First-principles data

compound  symmetry  method  result  experiment
LiPbF<sub>3</sub>  Pm-3m  r²SCAN  high-frequency relative permittivity 3.50; lowest zone-centre optical mode frequency -85 1/cm; highest Γ-point phonon frequency including LO–TO splitting 532 1/cm  -
Bi<sub>2</sub>CoAlO<sub>6</sub>  R3  r2SCAN+U  high-frequency relative permittivity 6.54; lowest zone-centre optical mode frequency 83 1/cm; highest Γ-point phonon frequency including LO–TO splitting 719 1/cm  -
LiSiBO<sub>4</sub>  R3  r²SCAN  high-frequency relative permittivity 2.64; lowest zone-centre optical mode frequency 142 1/cm; highest Γ-point phonon frequency including LO–TO splitting 1196 1/cm  -
KHF<sub>2</sub>  Pa-3  r²SCAN  high-frequency relative permittivity 1.75  -
CaAs<sub>2</sub>O<sub>6</sub>  P-31m  r²SCAN  high-frequency relative permittivity 3.35; lowest zone-centre optical mode frequency 193 1/cm; highest Γ-point phonon frequency including LO–TO splitting 786 1/cm  -
BiCd2O2(PO4)  Pna21  r²SCAN  high-frequency relative permittivity 3.81; lowest zone-centre optical mode frequency 26 1/cm; highest Γ-point phonon frequency including LO–TO splitting 1092 1/cm  -
Ba<sub>3</sub>Y<sub>2</sub>O<sub>5</sub>Se  P4/mmm  r²SCAN  high-frequency relative permittivity 4.36; lowest zone-centre optical mode frequency -40 1/cm; highest Γ-point phonon frequency including LO–TO splitting 712 1/cm  -
LuTaO4  I41/a  r²SCAN  high-frequency relative permittivity 4.37; lowest zone-centre optical mode frequency 81 1/cm; highest Γ-point phonon frequency including LO–TO splitting 816 1/cm  LuTaO4 (M'-type fergusonite, P2/a, P2/c): electronic permittivity 4.18 (ceramic, 300 K, infrared reflectivity fit)